formula & space group & system & theory & remark & result & measured \\
\hline
InGaP2 & P3m1 & - & DFT-PBE & - & average volume per atom 24 Å³/atom & - \\
Ir-Ni compound IrNi$_3$ & Pmm2 & - & MACE-MPA-0 (machine-learned potential) & - & bulk modulus B 242 GPa & - \\
HfTi$_3$Si$_3$Ge & Pm & (010) in-plane biaxial strain of +3.6% & DFT-PBEsol & - & near-Fermi-level density of states (DOS, window half-width ≈ 0.2 eV) 0.375 states/eV per atom & - \\
Si-II & - & +2.4% [110] uniaxial strain & DFT-PBEsol & - & minimum optical phonon frequency ω$_{min}$ at the Γ point (imaginary modes negative) 119.6 cm⁻¹ & - \\
Ga$_{4}$S$_{2}$SeTe & P3m1, #156 & - & PET-OMat-S+D3(BJ) (machine-learned potential) & - & ΔE$_f$ -0.5 eV atom⁻¹ & - \\
NbSTe & - & two-dimensional (2D) nanosheet & RPBE & - & near-Fermi-level density of states (DOS, window half-width ≈ 0.2 eV) 1.158 states/eV per atom & - \\
cesium rubidium tantalum selenide (Cs$_2$RbTaSe$_8$) & I$\bar{4}$2m & - & DFT (r2SCAN) & - & minimum optical phonon frequency ω$_{min}$ at the Γ point (imaginary modes negative) 11.51 cm⁻¹ & - \\
Li2TaNbO6 & R3 & +2.4% uniaxial strain along [0001] & DFT (LDA) & - & directionally averaged hole effective mass (harmonic mean) 2.241 m0; energy difference ΔE with respect to the unstrained lattice 4.022 meV atom⁻¹; uniaxial stress (+ tensile, − compressive) 5.286 GPa & - \\
magnesium cadmium zinc oxide (Mg$_3$CdZn$_4$O$_8$) & Pm & - & PW91 & - & m$_e$* 0.22 m0 & - \\
AlBN$_2$ & Cm & (001) in-plane biaxial strain of +1% & PW91 & - & average volume per atom 9 Å³/atom & - \\
Ga5AlN6 & R3 & +1% uniaxial strain along [0001], other dimensions held & HSE06@PBE & - & computed min. direct gap 3.442 eV & - \\
zirconium platinum sulfide (ZrPtS$_4$) & P2/c & - & PET-OMAD-S+D3(BJ) (machine-learned potential) & - & minimum optical phonon frequency ω$_{min}$ at the Γ point (imaginary modes negative) -47.01 cm⁻¹ & - \\
Ga$_3$PAs$_2$ & Cm & - & MACE-MPA-0 (machine-learned potential) & without LO-TO splitting & top zone-centre optical mode 335 cm⁻¹ & - \\
CaPbSn2O6 & P4/mmm & - & DFT-PBE & - & calculated density 7.035 g cm⁻³; average nearest-neighbor distance ⟨d$_{NN}$⟩ 2.206 angstrom; lattice parameter a 4.092 angstrom; lattice constant c 8.188 angstrom; average Sn-site bond length (6 nearest neighbors) 2.047 angstrom & - \\
L12 AuAg$_3$ & Pm$\bar{3}$m & - & DFT-PBE & doubtful & average v$_F$ 10.85 10⁵ m/s & - \\
calcium magnesium antimonide (CaMg$_2$Sb$_2$) & P$\bar{3}$m1 & - & DFT-PBEsol & - & directionally averaged hole effective mass (harmonic mean) 0.206 m0 & - \\
hafnium zirconium titanium selenide (Hf$_2$ZrTiSe$_8$) & P$\bar{3}$m1 & (0001) in-plane biaxial strain of -2.4% & r2SCAN+D3(BJ) & - & lattice parameter a 3.622 angstrom; lattice constant c 24.82 angstrom; calculated density 6.642 g cm⁻³; average nearest-neighbor distance ⟨d$_{NN}$⟩ 2.624 angstrom; d$_{min}$(Ti–first shell) 2.566 angstrom; distance from titanium to the furthest atom in its first coordination sphere 2.566 angstrom & - \\
In2GeSiO7 & Cm & -0.8% biaxial strain in the (100) plane & SevenNet-0 (machine-learned potential) & - & average volume per atom 13 Å³/atom & - \\
niobium phosphide (NbP) & P$\bar{6}$m2 & keeping the MoP lattice & PET-OMat-S (machine-learned potential) & - & minimum optical phonon frequency ω$_{min}$ at the Γ point (imaginary modes negative) 425.8 cm⁻¹ & - \\
NbSeI$_2$ & - & two-dimensional (2D) nanosheet & DFT (r2SCAN) & - & ionization energy 5.4 eV & - \\
Al-W-Co compound AlWCo$_4$ & F$\bar{4}$3m & - & DFT (r2SCAN) & - & net magnetization 0.8 μB/atom & - \\
GaAl$_4$PAs$_4$ & R3m & - & DFT (r2SCAN) & - & minimum optical phonon frequency ω$_{min}$ at the Γ point (imaginary modes negative) 53.03 cm⁻¹; orientationally averaged electronic relative permittivity ε$_r$,∞ 8.558; long-wavelength index of refraction (isotropic average) 2.925 & - \\
ordered ZnS$_{0.5}$Se$_{0.5}$ & P3m1 & under biaxial strain of -4.5% in the (0001) plane, other dimensions fixed & HSE06@PBE & - & computed min. direct gap 2.751 eV & - \\
La2Cu9Mn3P7 & Pm & - & DFT-PBE & - & average volume per atom 15 Å³/atom & La2Cu9Mn3P7 (P-6): volume 14.97 Å³/atom (173 K, diffraction) \\